Simulation summary

| Crystal | Symmetry | Case | experiment | Theory | Remark | Result |
|---|---|---|---|---|---|---|
| beta-cristobalite-type GeO2 | I-42d | (110) surface, 5.4 Å film | bulk GeO2 (rutile, P42/mnm): band gap = 4.68 eV (10 K, optical absorption) | SCAN | - | calculated lowest direct bandgap 2.902 eV |
| NbOBr2 | C2 | - | - | HSE06+D3 | - | calculated lowest direct bandgap 2.089 eV |
| Na2PdCl6 | R-3 | nanosheet, 4 layers | - | r2SCAN+D3(BJ) | - | calculated lowest direct bandgap 1.847 eV |
| HgGeS | - | (11-20)-cut slab, about 9 Å thick | - | HSE | - | calculated lowest direct bandgap 1.305 eV |
| Cu2HgGeSe2Te2(110) surface | Fmm2 | 14.9 Å film | - | HSE | doubtful | calculated lowest direct bandgap 0.572 eV |
| HgZn2S2Se(11-20) surface | R3m | 5.9 Å film | - | HISS | - | calculated lowest direct bandgap 3.038 eV |
| AuRhO2(10-10) surface | P6_3/mmc | 5.3 Å film | - | HISS+SOC | - | calculated lowest direct bandgap 1.618 eV |
| ordered Sc0.25In0.5Ga0.25N | Cm | - | - | DFT-LDA | - | calculated lowest direct bandgap 1.560 eV |
| InAl2B2As5(11-20) surface | R3m | 7.6 Å film | - | HISS | - | calculated lowest direct bandgap 1.900 eV |
| YAgOSe(11-20) surface | R-3m | 7.9 Å film | - | HISS | - | calculated lowest direct bandgap 2.407 eV |
| Mg3S2Se(100) surface | Immm | 7.4 Å film | - | GW (G0W0@PBEsol) | - | calculated lowest direct bandgap 3.277 eV |
| TiSiO4 | - | (010)-cut slab, about 9 Å thick (on the ordered crystal's own axes) | - | HISS | - | calculated lowest direct bandgap 4.809 eV |
| ordered GaTe0.5S0.5 | P-3m1 | - | - | HSE06+D3 | - | calculated lowest direct bandgap 1.532 eV; hole effective mass (harmonic mean over directions) 0.265 mₑ |
| BaMgBiF | P4/nmm | - | band gap = 0.9 eV (LaOAgS-type (1111) tetragonal, powder, diffuse reflectance) | TM | - | calculated lowest direct bandgap 0.930 eV |
| BaSn2Te3(110) surface | Pmc2_1 | 12.3 Å film | - | GGA-PBEsol | - | calculated lowest direct bandgap 0.487 eV |
| Sr2CaBN3 | P4/mmm | - | - | HISS | - | calculated lowest direct bandgap 2.131 eV |